Calculated properties

Task: estimate the r2SCAN+rVV10 result for rubidium indium bismuth hydride (Rb2InBiH) (No. 11).
Answer: volume per atom 33 Å^3/atom

Q: What does r2SCAN+U give for Ba3Fe2RhO9 (P-3m1)?
A: The volume per atom is 13 Å^3/atom.

Q: What does r2SCAN+rVV10 give for potassium cerium titanium selenide (K3Ce2TiSe6) (No. 12)?
A: The volume per atom is 29 Å^3/atom.

Q: What does r2SCAN+U give for lithium silver manganese chloride (LiAgMnCl6) (No. 163)?
A: The volume per atom is 21 Å^3/atom.

Q: What does DFT-r2SCAN give for CaTi4(AsO4)6 (No. 148)?
A: The volume per atom is 14 Å^3/atom.

Experiment gives VO(AsO4) (P21/c) a volume of 11.92 Å³/atom (298 K, diffraction).
Q: What does DFT-r2SCAN give for VO(AsO4) (P21/c)?
A: The volume per atom is 12 Å^3/atom.

Q: What does r2SCAN+rVV10 give for Ba8As3PI4 (No. 166)?
A: The volume per atom is 41 Å^3/atom.

Task: estimate the DFT-r2SCAN result for the Ti-Co-Pt compound Ti2Co2Pt (No. 127).
Answer: volume per atom 13 Å^3/atom